First-principles data

Calculations on C$_2$H$_8$N$_2$ [P2$_1$/c] (at 2 GPa) with HSE06+D3 yield a calculated E$_{gap}$ of 6.04 eV.

With WC, we obtain for LiGaSTe [Cc] a calculated E$_{gap}$ of 2.01 eV.

With BEEF-vdW, we obtain for B$_6$P$_5$As [Cm] ([001], [010] shear strain component = +1.12%) a calculated E$_{gap}$ of 1.22 eV.

With DFT (r2SCAN), we obtain for ilmenite cadmium titanate [R$\bar{3}$] (at 4 GPa) a calculated E$_{gap}$ of 3.54 eV. As measured, CdTiO3 (R-3) has a band gap of 3.98 eV (film, 125.07 nm, UV-Vis transmission).

Calculations on MoSn$_2$SSe$_5$ [P3m1] with rev-vdW-DF2 yield a calculated E$_{gap}$ of 0.00 eV.

With DFT-PBEsol, we obtain for the strontium lanthanum fluoride SrLaF$_5$ [C2/c] a calculated E$_{gap}$ of 6.91 eV.

With DFT (r2SCAN), we obtain for WN [P63mc] (-0.8% biaxial strain in the (0001) plane) a calculated E$_{gap}$ of 0.00 eV.

With hybrid DFT (HSE06), we obtain for C$_{14}$H$_{18}$Br$_2$At$_2$N$_2$ [P$\bar{1}$] ([100] axis strained uniaxially by -0.75%) a calculated E$_{gap}$ of 3.54 eV.